Calculated properties

PBE run on Sn2PbSi5 (space group Cmm2) finished: formation energy = 0.24 eV per atom
PW91 run on ordered Ca0.5Sr0.5TiO3 (space group #123) (remark: doubtful: it includes the strain energy of another functional's geometry) finished: formation energy = -3.15 eV per atom
LDA run on ordered Ba0.75Ca0.25F2 (space group #221) (remark: doubtful: it includes the strain energy of another functional's geometry) finished: formation energy = -4.09 eV per atom
PBE run on W6Mn6B (space group #227) finished: formation energy = -0.07 eV per atom
PBEsol run on cubic strontium disilicide finished: formation energy = -0.41 eV per atom [lab value: SrSi2 (I41/amd): formation enthalpy = -120.9 kJ/mol (298 K, Knudsen effusion mass spectrometry and weight loss)]
r2SCAN+rVV10 run on Al3PAsSb (space group #44) finished: formation energy = -0.48 eV per atom
LDA run on SnGe5 (space group #119) finished: formation energy = 0.04 eV per atom
rev-vdW-DF2 run on ZnSnGe2O4 (space group #107) finished: formation energy = -1.31 eV per atom
LAK run on Ti2Ru4RhAl3 (space group #99) (remark: doubtful: it includes the strain energy of another functional's geometry) finished: formation energy = -0.89 eV per atom
revPBE run on Zr5TiN6 (space group #47) (remark: doubtful: it includes the strain energy of another functional's geometry) finished: formation energy = -1.76 eV per atom
PBE run on LaLuO3 (lanthanum lutetium oxide) (space group #194) finished: formation energy = -3.44 eV per atom
PBEsol run on Cs3PtF5 (space group P4/mbm) (remark: doubtful: it includes the strain energy of another functional's geometry) finished: formation energy = -2.21 eV per atom
rev-vdW-DF2 run on K4BiPO5 (space group #38) finished: formation energy = -1.62 eV per atom
rVV10 run on GeSSe (space group #156) finished: formation energy = -0.16 eV per atom
r2SCAN run on ordered GaP0.5Sb0.5 (space group #25) finished: formation energy = -0.30 eV per atom
rev-vdW-DF2 run on rock-salt HfN (space group Fm-3m) finished: formation energy = -2.02 eV per atom [lab value: formation enthalpy = -88.2 kcal/mol (B1, 298 K)]
LDA run on Al3V3N8 (space group P-6) finished: formation energy = -1.15 eV per atom
MACE-MPA-0 (machine-learned potential) run on ordered Cs0.5Rb0.5GaBr0.5Cl2.5 (space group #44) (remark: doubtful: it relaxed to a cell whose proportions differ from the given one's by over 8%) finished: formation energy = -1.49 eV per atom
LDA run on PbGeSiS6 (space group #3) (remark: doubtful: it includes the strain energy of another functional's geometry) finished: formation energy = -0.14 eV per atom
PET-OMat-S (machine-learned potential) run on TaS2 (tantalum(IV) sulfide), freestanding sheet finished: formation energy = -1.06 eV per atom
PBE+D3(BJ) run on ordered Sn0.75Si0.25S0.5Se1.5 (space group #164) finished: formation energy = -0.37 eV per atom
PBEsol run on Fe5Co4Ni (space group #166) finished: formation energy = 0.00 eV per atom
PBE run on RbAu5 (space group #191) finished: formation energy = -0.20 eV per atom
PBE run on TiNiSi2 (space group Pmn21) finished: formation energy = -0.55 eV per atom
PBE+D3(BJ) run on Cd3S2Se (space group I-4m2) finished: formation energy = -0.68 eV per atom
MACE-MPA-0 (machine-learned potential) run on MnFe4Ni5 (space group #10) finished: formation energy = -0.05 eV per atom
PW91 run on Sb4GaVO10 (space group #8) (remark: doubtful: it includes the strain energy of another functional's geometry) finished: formation energy = -1.61 eV per atom
revPBE run on TaAl (space group #166) finished: formation energy = -0.08 eV per atom [lab value: TaAl (phase not stated): formation enthalpy = -19.2 kcal/mol (298 K)]
PBE run on zinc blende Si0.5Sn0.5 finished: formation energy = 0.15 eV per atom
PBEsol run on SrIn2Si2 (space group P4mm) finished: formation energy = 0.00 eV per atom
SevenNet-l3i5 (machine-learned potential) run on PbSnO3 (space group Amm2) finished: formation energy = -1.37 eV per atom
revPBE run on BaPbHf2O6 (space group #25) (remark: doubtful: it includes the strain energy of another functional's geometry) finished: formation energy = -2.75 eV per atom